First-principles data

Q: What does r2SCAN+rVV10 give for Cs2TlBiF6 (space group Fm-3m)?
A: The calculated electronic band gap is 3.13 eV.

Task: estimate the DFT-HSE06 result for KAg3S2 (space group P-3m1).
Answer: calculated electronic band gap 2.79 eV

Task: estimate the DD-r2SCANH with spin-orbit coupling result for RbBi2F7 (space group P-3m1).
Answer: calculated electronic band gap 7.39 eV

Task: estimate the DFT-PBE result for Li2CoSn (space group F-43m).
Answer: calculated electronic band gap 0.00 eV

Q: What does DFT-HSE06 give for Cs2HfO3 (space group C2/m)?
A: The calculated electronic band gap is 3.85 eV.

Q: What does DFT-PBE give for HoAu3 (space group C2/m) (remark: 4f levels left out)?
A: The calculated electronic band gap is 0.00 eV.

Task: estimate the DFT-HSE06 result for Sr3PCl3 (space group Pm-3m).
Answer: calculated electronic band gap 2.48 eV

Task: estimate the DFT-r2SCAN result for Pa3Au (space group Cccm).
Answer: calculated electronic band gap 0.00 eV

Q: What does DFT-HSE06 give for CaThO3 (space group R3c)?
A: The calculated electronic band gap is 5.45 eV.

Task: estimate the DD-r2SCANH result for MgBeF4 (space group I-4).
Answer: calculated electronic band gap 14.77 eV

Task: estimate the DD-RSH-CAM with spin-orbit coupling result for Ag2GeS3 (space group Cc).
Answer: calculated electronic band gap 2.43 eV
When Ag2GeS3 (Cmc21) is measured, the band gap is 2.04 eV (powder, UV-vis diffuse reflectance).

Task: estimate the DFT-HSE06 result for AcCuCl4 (space group P-6).
Answer: calculated electronic band gap 3.39 eV